First-principles data

According to DFT-PBE, Sc4InAlN6 in C2/m has a lattice parameter along the a axis of 16.31 Å, a unit cell dimension b of 3.185 Å, a unit cell dimension c of 5.521 Å, a mass per unit volume of 4.984 g/cm^3, a mean distance to the closest neighbouring atom of 2.194 Å and an interaxial angle β in the conventional cell of 109.5 deg.
At the DFT-PBEsol level, MoCrSi2 in P21 shows a lattice parameter along the a axis of 4.705 Å, a unit cell dimension b of 4.717 Å, a unit cell dimension c of 4.706 Å, a mass per unit volume of 6.492 g/cm^3, a mean distance to the closest neighbouring atom of 2.362 Å and an interaxial angle β in the conventional cell of 90.70 deg.
At the DFT-PBEsol level, Tl2TaNbS5O in Pmmm shows a lattice parameter along the a axis of 4.429 Å, a unit cell dimension b of 4.838 Å, a unit cell dimension c of 9.696 Å, a mass per unit volume of 6.864 g/cm^3, a mean distance to the closest neighbouring atom of 2.479 Å and a shortest O–X distance (X in the first shell) of 2.215 Å.
According to DFT-PBE, Zn5Se2Te3 in I-4m2 (-1.5% strain applied along the [001] axis) has a lattice parameter along the a axis of 4.279 Å, a unit cell dimension c of 29.45 Å, a mass per unit volume of 5.344 g/cm^3, a mean distance to the closest neighbouring atom of 2.575 Å, a shortest Se–X distance (X in the first shell) of 2.527 Å and a longest Se bond length in the first coordination shell of 2.528 Å.
At the DFT-PBEsol level, CuTaS3 in Pnma (-1% isotropic strain within the (001) plane) shows a lattice parameter along the a axis of 9.296 Å, a unit cell dimension b of 3.439 Å, a unit cell dimension c of 11.80 Å, a mass per unit volume of 6.000 g/cm^3, a mean distance to the closest neighbouring atom of 2.267 Å and a shortest Ta–X distance (X in the first shell) of 2.300 Å. Experimentally, CuTaS3 (Pnma) has a = 9.49, b = 3.53, c = 11.82 Å (diffraction, on the paper's own axes).
At the DFT-PBE level, In4GaAlAs5P in Cm shows a lattice parameter along the a axis of 18.54 Å, a unit cell dimension b of 4.235 Å, a unit cell dimension c of 8.473 Å, a mass per unit volume of 4.931 g/cm^3, a mean distance to the closest neighbouring atom of 2.561 Å and an interaxial angle β in the conventional cell of 103.2 deg.
At the DFT-PBE level, Rb6BiAs in P4/mmm (P = 3 GPa) shows a lattice parameter along the a axis of 5.878 Å, a unit cell dimension c of 8.422 Å, a mass per unit volume of 4.547 g/cm^3, a mean distance to the closest neighbouring atom of 3.586 Å, a shortest Rb–X distance (X in the first shell) of 3.557 Å and a longest Rb bond length in the first coordination shell of 4.415 Å.
According to DFT-PBEsol, MgCdSn2P4 in I-4 (+1% biaxial strain in the (001) plane) has a lattice parameter along the a axis of 5.948 Å, a unit cell dimension c of 11.36 Å, a mass per unit volume of 4.114 g/cm^3, a mean distance to the closest neighbouring atom of 2.529 Å, a shortest Cd–X distance (X in the first shell) of 2.567 Å and a longest Cd bond length in the first coordination shell of 2.567 Å.